{"compound": "PbZrO3", "space_group": "R-3", "method": "WC", "computed lowest direct bandgap [eV]": 3.520}
{"compound": "Pb5Sn2Te7", "space_group": "Immm, No. 71", "system": "Immm-type order, 48% pairs of dissimilar atoms", "method": "HSE06 hybrid DFT", "computed lowest direct bandgap [eV]": 0.801}
{"compound": "MgY2O4", "space_group": "Cmce", "method": "DD-RSH-CAM", "computed lowest direct bandgap [eV]": 6.935}
{"compound": "C12H32N2S9", "space_group": "C2, No. 5", "method": "HSE03", "computed lowest direct bandgap [eV]": 2.955}
{"compound": "Sr2AlNbO6", "space_group": "P4/mmm, No. 123", "method": "HSE12", "computed lowest direct bandgap [eV]": 2.922}
{"compound": "Mg2BeCd3Te6", "space_group": "P3m1", "system": "-0.5% biaxial strain in the (0001) plane", "method": "HSE06 hybrid DFT", "computed lowest direct bandgap [eV]": 1.966, "hole conductivity effective mass (directional harmonic mean) [m_e]": 0.348, "energy relative to the unstrained structure [meV per atom]": 0.438, "average in-plane stress (tensile positive) [GPa]": -0.359}
{"compound": "α-nitrogen (N)", "system": "starting from the P213 structure", "experimental value": "N2 (Pa-3): optical gap = 8.5 eV (film, 6 K, VUV absorption)", "method": "LAK", "computed lowest direct bandgap [eV]": 7.995}
{"compound": "Ga4Al3P6As", "space_group": "R3m", "system": "+1% biaxial strain in the (10-10) plane, other dimensions held", "method": "DFT (PBEsol)", "computed lowest direct bandgap [eV]": 1.445}
{"compound": "C10H10F6IN2P", "space_group": "C2/m, No. 12", "method": "HSE06+D3", "computed lowest direct bandgap [eV]": 4.736}
{"compound": "ordered Al0.5Ga0.5N", "space_group": "P3m1, No. 156", "system": "+1.2% strain applied along the [0001] axis", "method": "HSE06@PBE", "computed lowest direct bandgap [eV]": 4.094}
{"compound": "C12H32N2O9", "space_group": "C2, No. 5", "method": "HSE06+D3(BJ)", "computed lowest direct bandgap [eV]": 6.955}
{"compound": "ordered Mg0.25Hg0.75S", "space_group": "R3m, No. 160", "system": "+1% strain applied along the [1-100] axis", "method": "HSE06 hybrid DFT", "computed lowest direct bandgap [eV]": 0.944, "energy relative to the unstrained structure [meV per atom]": 0.400, "σ_uniaxial (tensile > 0) [GPa]": 0.531}